| formula | symmetry | system | functional | remark | result | lab value |
|---|---|---|---|---|---|---|
| InBi2SbTe6 | - | neutral vacant Te site (Va_Te) (site 5 of 6) in a sheet, 20-site supercell | LAK | doubtful | electron affinity 4.4 eV | - |
| Ga2InN3 | I-4m2, no. 119 | neutral vacant In site (Va_In), 30-site supercell | GGA-PBEsol | - | calculated widest DOS gap near the Fermi level E_F 0.368 eV; calculated ε(lowest unoccupied) − ε(highest occupied) 0.099 eV | - |
| (100)-oriented RuWO4 surface | Cmmm, no. 65 | 10.1 Å thin film | GGA-PBEsol | - | average nearest-neighbour interatomic distance 1.922 Å; slab thickness between the outermost nuclei 9.759 Å; minimum interatomic distance 1.802 Å | - |
| InGdN2 | R-3m, no. 166 | - | r²SCAN | - | harmonic average of the effective mass of holes over crystal directions 0.610 m_e; highest spin moment of any atom 6.752 μB | - |
| ordered Ge0.2Si0.8 | C2, no. 5 | - | GFN1-xTB (tight binding) | - | volume per atom 22 A^3/atom | - |
| alpha-trisilicon tetranitride | - | Ge-on-N substitution (Ge_N) (site 2 of 4), substituted fraction x = 1/16 | HSE06 | doubtful: the run may have ended in a false, metastable or unconverged electronic or spin state | calculated widest DOS gap near the Fermi level E_F 2.172 eV; calculated ε(lowest unoccupied) − ε(highest occupied) 0.000 eV; total magnetic moment per cell 0.000 μB; highest spin moment of any atom 0.000 μB | undoped Si3N4 (P31c): optical gap 5.6 eV (powder, diffuse reflectance edge) |
| YNbSe4 | P2/m | sheet, 2 layers | vdW-DF | doubtful | near-Fermi-level density of states (DOS, window half-width ≈ 0.2 eV) 0.164 states/eV per atom | - |
| In4PAs2Sb | Pm, no. 6 | - | MACE-MPA-0 (machine-learned potential) | - | bulk modulus B_0 50 GPa | - |